Simulation summary

tetragonal V6IrCo (I4/mmm, #139) by PBEsol+DMFT => long-time d-shell moment in the paramagnet (maximum over sites) 0.528 μ_B, largest unscreened (instantaneous) d-shell local moment 1.887 μ_B, quasiparticle mass enhancement 1.429
orthorhombic PdNi (Cmcm, #63), magnetic ordering: ferromagnetic by LDA => net magnetization 0.52 μB per atom
tetragonal FePt2Ni (P4/mmm, #123), (001) plane strained biaxially by -1.5% by LDA => net magnetization 1.13 μB per atom
NbC (P-6m2), -1.6% uniaxial strain along [0001] by PBEsol+DMFT => calculated band gap Eg 0.00 eV; vs lab value: unstrained NbC (Fm-3m): band gap 0 eV (a metal, no gap)
SnPt2S2Se4 (P3m1), +2.4% uniaxial strain along [1-100] by r²SCAN+D3(BJ) => strain energy 4.815 meV per atom, uniaxial stress σ (positive in tension) 3.004 GPa
CdO (Fm-3m), on the lattice of CaO by r²SCAN => DOS within ~0.2 eV of EF 0.103 states/eV per atom, modulus of rigidity (Hill average) 44.96 GPa, polycrystalline Young's modulus (Hill) 119.3 GPa, C11 162.3 GPa, C12 90.80 GPa, C44 52.39 GPa
rhombohedral La6IrO12 (R-3, #148), (0001) plane strained biaxially by +1% by r²SCAN => mean atomic volume 16.2 Å^3/atom
cubic Mo2IrNiSi2 (F-43m, #216) by PBEsol => ΔEf -0.11 eV per atom
trigonal ordered MoSe0.25Te1.75 (P3m1, #156) by r²SCAN+rVV10 => mean atomic volume 25.1 Å^3/atom
TaNbVWTe8 (Cm), +1.5% biaxial strain in the (100) plane by r²SCAN+rVV10 => unit-cell parameter a 28.16 Å, unit cell dimension b 3.705 Å, cell length c 6.399 Å, calculated density 7.810 g/cm^3, ⟨dNN⟩ 2.752 Å, shortest V–neighbor distance in the first coordination shell 2.746 Å
orthorhombic CoPd (Pmma, #51), (001) plane strained biaxially by -3% by LDA => mean atomic volume 12.0 Å^3/atom
tetragonal Ba2Au5BiSb2 (P-4m2, #115) by r²SCAN => mean atomic volume 28.0 Å^3/atom